First-principles data

CaPS3 (space group R-3, No. 148) was studied in LDA, where its calculated bandgap energy equals 2.6 eV. Within HSE06, a (100) film of RuIr2Co (about 8 Å thick ({110} on the underlying tetragonal axes), with Ni for the outermost Ru) is found to have a calculated bandgap energy of 0.0 eV. Within HSE12s, the (110) surface of BaCa4Te5 (space group C2/m) (8.6 Å film) is found to have a calculated bandgap energy of 2.3 eV. A (110) slab of Ca4PdIn (space group C2/c, No. 15) (14.5 Å slab) was studied in r2SCAN, where its calculated bandgap energy equals 0.0 eV. Within OFR2, a (010) slab of CaAg3Ga3 (space group P21/m, No. 11) (8.7 Å slab) is found to have a calculated bandgap energy of 0.0 eV. Within HSE06, a (101) slab of ThFe2Ge2 (space group I4/mmm, No. 139) (3.8 Å slab) is found to have a calculated bandgap energy of 0.0 eV. Ba2Ti2O5 (space group P4/mmm) was studied in PBEsol, where its calculated bandgap energy equals 0.0 eV. Within HSE06, a (101) slab of Ba3Y2O6 (space group I4/mmm, No. 139) (8.5 Å slab) is found to have a calculated bandgap energy of 3.8 eV. Within HSE06, the (110) surface of GdNbO4 (space group C2/c) (14.4 Å film) is found to have a calculated bandgap energy of 5.0 eV. Measurements on GdNbO4 (C2/c) find an optical gap of 4.93 eV (from a fit that allows for excitons, at an unstated temperature, by diffuse reflectance, on a powder). Within HSEsol, a (100) slab of BaMgBiH (space group P4/nmm, No. 129) (9.4 Å slab) is found to have a calculated bandgap energy of 1.5 eV. Within PBEsol+DMFT, NbNi4Ag (space group F-43m, No. 216) is found to have a calculated bandgap energy of 0.0 eV. A (11-20) slab of PbCdSnS3 (space group P3m1, No. 156) (8.1 Å slab) was studied in HSE06, where its calculated bandgap energy equals 2.1 eV. Within optB88-vdW, a (110) slab of SrTiF6 (space group Fm-3m, No. 225) (9.1 Å slab) is found to have a calculated bandgap energy of 3.1 eV. Within r2SCAN+rVV10, a sheet of SrPb2O2Cl2 (space group C2/m) (2 layers) is found to have a calculated bandgap energy of 3.1 eV. An atomically thin sheet of AgHS (space group Aem2, No. 39) (layer count 2) was studied in GW (G0W0 from r2SCAN), where its calculated bandgap energy equals 3.2 eV. Within HSE06, Ag4TaVP2O12 (space group Cm, No. 8) is found to have a calculated bandgap energy of 2.7 eV.